Calculations on As1 B2 H3 O14 Zn8 in No. 5 with r²SCANh yield a calculated band gap of 1.6 eV.
With an optimally tuned hybrid with spin-orbit coupling, we obtain for La8 O26 Pb1 Si6 Sr1 in No. 143 a calculated band gap of 6.2 eV.
Calculations on RbSnO(AsO4) in Pna21 with hybrid DFT (HSE06) yield a calculated band gap of 4.2 eV.
With hybrid DFT (HSE06), we obtain for monoclinic GeAs in C2/m a calculated band gap of 1.0 eV. When GeAs (C2/m) is measured, the band gap is 0.8 eV (monoclinic layered, single crystal, 77 K, scanning tunnelling spectroscopy).
With hybrid DFT (HSE06), we obtain for hexagonal ErInO3 (remark: 4f levels left out) a calculated band gap of 3.5 eV.
With DFT (r2SCAN), we obtain for Ba4 N4 Ti1 in No. 2 a calculated band gap of 1.1 eV.
With hybrid DFT (HSE06), we obtain for Ta4Nb8O28BrF3 in Cmmm a calculated band gap of 3.2 eV.
With DD-r²SCANH with spin-orbit coupling, we obtain for Cd1 Ga2 N4 Si1 in No. 121 a calculated band gap of 3.3 eV.